PW91 gives Pt4AlTlP3I3 [P3m1] (remark: doubtful: it includes the strain energy of another functional's geometry) a ΔHf of -0.24 eV/atom.
vdW-DF predicts that rhombohedral Ta3MoO6 [R3] (remark: doubtful: it includes the strain energy of another functional's geometry) has a ΔHf of -2.16 eV/atom.
PBEsol gives Ti3Zr2N5 [C2/m] a ΔHf of -1.87 eV/atom.
Experimentally, RuAl (Pm-3m) has a formation enthalpy of -124 kJ/mol (give or take 0.017, by direct synthesis calorimetry). SevenNet-0 (machine-learned potential) gives B2 RuAl [Pm-3m] a ΔHf of -0.69 eV/atom.
LDA gives monoclinic HfSnS2Se2 [P2/m] (remark: doubtful: it includes the strain energy of another functional's geometry) a ΔHf of -0.88 eV/atom.
WC predicts that half-Heusler TaFeSb (remark: doubtful: it includes the strain energy of another functional's geometry) has a ΔHf of -0.24 eV/atom.
In experiments on MgCO3 (R-3c), the formation enthalpy is -1112 kJ/mol (298.15 K, aqueous solubility measurements). LDA predicts that orthorhombic MgCO3 [Pnma] (remark: doubtful: it includes the strain energy of another functional's geometry) has a ΔHf of -2.32 eV/atom.
r2SCAN predicts that triclinic Na2Li2B2O5 [P1] (remark: doubtful: it includes the strain energy of another functional's geometry) has a ΔHf of -2.32 eV/atom.
r2SCAN gives orthorhombic ordered Sn0.5625Si0.4375 [Cmm2] (remark: doubtful: it includes the strain energy of another functional's geometry) a ΔHf of 0.15 eV/atom.
LDA gives monoclinic Mg2GeO2Se2 [Cm] a ΔHf of -1.53 eV/atom.
MACE-MPA-0 (machine-learned potential) predicts that CoAgAl [I4mm] has a ΔHf of -0.08 eV/atom.
Experimentally, TiO2 (phase not stated) has a formation enthalpy of -226 kcal/mol, or -3.27 eV/atom (298 K). PBEsol gives orthorhombic TiO2 [Pnma] a ΔHf of -3.10 eV/atom.
SevenNet-0 (machine-learned potential) gives rhombohedral HfZrMoW3 [R3m] a ΔHf of -0.27 eV/atom.
In the lab, Tl2O (R-3m) shows a formation enthalpy of -178 kJ/mol, or -0.615 eV/atom (hexagonal, 298 K). PBE+D3(BJ) predicts that rhombohedral Tl2O [R-3m] has a ΔHf of -0.57 eV/atom.
r2SCAN+SOC predicts that a two-dimensional crystal of trigonal ordered Ta0.75Nb0.25S2 [P-3m1] (1 monolayer) (remark: doubtful: it includes the strain energy of another functional's geometry) has a ΔHf of -1.18 eV/atom.
Measurements on GeBi2Te4 (R-3m) find a formation enthalpy of -0.2218 eV/atom (powder, 298 K, EMF of concentration cells). PET-OMAD-S (machine-learned potential) gives rhombohedral GeBi2Te4 [R-3m] (remark: doubtful: it includes the strain energy of another functional's geometry) a ΔHf of -0.19 eV/atom.
PBEsol predicts that tetragonal Mo3WGe4Si4 [I4mm] has a ΔHf of -0.36 eV/atom.
PBE gives monoclinic InGaAl2SiO8 [Cm] a ΔHf of -2.33 eV/atom.
PBE gives BaSrCd2 [Fm-3m] a ΔHf of -0.33 eV/atom.
LDA gives NbWMo2S8 [P-6m2] a ΔHf of -1.12 eV/atom.
MACE-MPA-0 (machine-learned potential) predicts that monoclinic GaB5Sb3As3 [Cm] has a ΔHf of 0.26 eV/atom.
PBEsol predicts that Y2Sc3Al3N8 [Pmm2] (remark: doubtful: it includes the strain energy of another functional's geometry) has a ΔHf of -1.56 eV/atom.
LDA predicts that monoclinic AlIn2GaTeSe3 [Cm] (remark: doubtful: it includes the strain energy of another functional's geometry) has a ΔHf of -0.46 eV/atom.
r2SCAN predicts that orthorhombic TaPtAl2 [Pmc2_1] (remark: doubtful: it includes the strain energy of another functional's geometry) has a ΔHf of -0.50 eV/atom.
PBE predicts that orthorhombic Ta4HfNbC6 [Cmmm] has a ΔHf of -0.71 eV/atom.
PW91 predicts that rhombohedral AgBiO3 [R-3] has a ΔHf of -0.54 eV/atom.
PBEsol predicts that rhombohedral Sn2CGe [R3m] has a ΔHf of 0.65 eV/atom.
SevenNet-0 (machine-learned potential) predicts that rhombohedral HfTi2N3 [R32] has a ΔHf of -1.54 eV/atom.
rev-vdW-DF2 predicts that trigonal TaSnS2Se2 [P3m1] has a ΔHf of -0.63 eV/atom.
PET-OMat-S (machine-learned potential) gives HfTiNbN3 [Imm2] a ΔHf of -1.52 eV/atom.
PBE predicts that monoclinic Hg2Zn2SeSTe2 [Pm] has a ΔHf of -0.32 eV/atom.
When ZnS (phase not stated) is measured, the formation enthalpy is -202.9 kJ/mol (298 K). PBEsol predicts that wurtzite ZnS [P6_3mc] (remark: doubtful: it includes the strain energy of another functional's geometry) has a ΔHf of -0.75 eV/atom.